We ran SevenNet-0 (machine-learned potential) on Ni<sub>5</sub>Cu<sub>3</sub>In<sub>4</sub> in P3m1 (uniaxial [0001] strain of -2%) and found that its average volume per atom is 14.2 Å³/atom.
When ordered Sn<sub>0.1</sub>Si<sub>0.4</sub>Ge<sub>0.5</sub> in Cm ((010)-plane biaxial strain: +2.4%) is calculated with PBE, the average volume per atom is 24.3 Å³/atom.
When Sr<sub>2</sub>HfSnO<sub>6</sub> in Fm-3m is calculated with r2SCAN, the average volume per atom is 13.7 Å³/atom.
We ran PBE on VMn<sub>2</sub>Co<sub>6</sub>Pd<sub>3</sub> in R-3m and found that its average volume per atom is 12.5 Å³/atom.
When CuAgCr<sub>2</sub>Ti<sub>2</sub>S<sub>8</sub> in Imm2 (uniaxial [100] strain of +1%) is calculated with r2SCAN, the average volume per atom is 18.4 Å³/atom.
When Ti<sub>2</sub>VMoS<sub>8</sub> in P3m1 is calculated with PBE+D3(BJ), the average volume per atom is 17.6 Å³/atom.
When open-framework Si (Si24) (uniaxial [010] strain of -2.4%) is calculated with MACE-MPA-0 (machine-learned potential), the average volume per atom is 21.4 Å³/atom. In the lab, unstrained Si (Fd-3m) shows a volume of 20.02 Å³/atom (300 K, diffraction).
When Li2NbBiSe6 in R-3 is calculated with PET-OMAD-S (machine-learned potential), the average volume per atom is 22.0 Å³/atom.
We ran rSCAN on CsTlCl<sub>3</sub> in Fm-3m and found that its average volume per atom is 34.6 Å³/atom.
We ran PBE+U on Li<sub>6</sub>MnO<sub>5</sub> in I4mm and found that its average volume per atom is 8.7 Å³/atom.
When ordered Sn<sub>0.25</sub>Ge<sub>0.75</sub>Te<sub>0.25</sub>Se<sub>0.75</sub> in Pm ((001)-plane biaxial strain: +1.6%) is calculated with LDA, the average volume per atom is 24.5 Å³/atom.
When ordered In<sub>0.75</sub>Al<sub>0.25</sub>N in P3m1 is calculated with PBEsol, the average volume per atom is 14.2 Å³/atom.
We ran PBEsol on LaSb<sub>2</sub>NiO<sub>6</sub> in R3 (at p = 7.5 GPa) and found that its average volume per atom is 12.6 Å³/atom.
When β-GaN (uniaxial [001] strain of +2.25%) is calculated with r²SCAN+D3(BJ), the average volume per atom is 11.7 Å³/atom. In experiments on unstrained GaN (P63mc), the volume is 11.52 Å³/atom (diffraction).
We ran PBE on ZnIn<sub>2</sub>SnO<sub>6</sub> in P-6m2 (at p = 4.5 GPa) and found that its average volume per atom is 12.8 Å³/atom.
We ran PBEsol+D3 on CuGaSeTe in I2<sub>1</sub>2<sub>1</sub>2<sub>1</sub> and found that its average volume per atom is 24.1 Å³/atom.
We ran PBEsol on YNi<sub>2</sub>Ge<sub>2</sub> in I4/mmm and found that its average volume per atom is 15.6 Å³/atom.
When NbZr3Si2Ge2 in Pm is calculated with PET-MAD-S 1.6 (machine-learned potential), the average volume per atom is 17.6 Å³/atom.
When CuAu-ordered GaP<sub>0.5</sub>As<sub>0.5</sub> in P-4m2 ((001)-plane biaxial strain: +0.8%) is calculated with MACE-MPA-0 (machine-learned potential), the average volume per atom is 22.4 Å³/atom.
We ran PBE on SnO2 in P42/nmc and found that its average volume per atom is 12.1 Å³/atom. In the lab, SnO2 (P42/mnm) shows a volume of 11.97 Å³/atom (diffraction).
When ordered Cd<sub>0.5</sub>Hg<sub>0.5</sub>S in P-4m2 is calculated with PBE, the average volume per atom is 26.9 Å³/atom.
We ran PET-MAD-S 1.6 (machine-learned potential) on Ag<sub>3</sub>Sb in Pmmn ((010)-plane biaxial strain: +2%) and found that its average volume per atom is 19.7 Å³/atom. Measurements on unstrained Ag3Sb (Pmmn) find a volume of 19.03 Å³/atom (diffraction).
We ran PBE on ordered W<sub>0.5</sub>Mo<sub>0.5</sub>N in P3m1 and found that its average volume per atom is 11.8 Å³/atom.
We ran PBE+U on EuPd4Bi12 in Im-3 and found that its average volume per atom is 29.6 Å³/atom.
We ran PET-OMAD-S (machine-learned potential) on HfZr2TiO8 in P2 (at 3 GPa) and found that its average volume per atom is 13.1 Å³/atom.
We ran PET-MAD-S 1.6 (machine-learned potential) on TiNbSi<sub>2</sub> in Immm (uniaxial [010] strain of -2.4%) and found that its average volume per atom is 14.9 Å³/atom.
We ran PET-OMat-S+D3(BJ) (machine-learned potential) on CuBiSCl2 in Cmcm (-2% uniaxial strain along [100]) and found that its average volume per atom is 21.1 Å³/atom. In the lab, unstrained CuBiSCl2 (Cmcm) shows a volume of 21.81 Å³/atom (diffraction).
When Ca<sub>3</sub>NAs in Pnma ((010)-plane biaxial strain: +1.5%) is calculated with PBEsol, the average volume per atom is 21.3 Å³/atom. When unstrained Ca3NAs (Pnma) is measured, the volume is 21.45 Å³/atom (diffraction).
We ran PBE on VCrSi<sub>4</sub> in P2 and found that its average volume per atom is 12.3 Å³/atom.
We ran PW91 on cubic PdSe<sub>2</sub> and found that its average volume per atom is 20.8 Å³/atom. In the lab, PdSe2 (Pbca) shows a volume of 21.20 Å³/atom (diffraction).
We ran LDA on rock-salt SnTe in Fm-3m (at p = 2 GPa) and found that its average volume per atom is 29.4 Å³/atom. As measured, SnTe (Fm-3m) at ambient pressure has a volume of 31.55 Å³/atom (diffraction).
When Ge<sub>2</sub>Sb<sub>2</sub>Se<sub>2</sub>Te<sub>3</sub> in Cm ((001)-plane biaxial strain: -2.4%) is calculated with MACE-MPA-0 (machine-learned potential), the average volume per atom is 29.5 Å³/atom.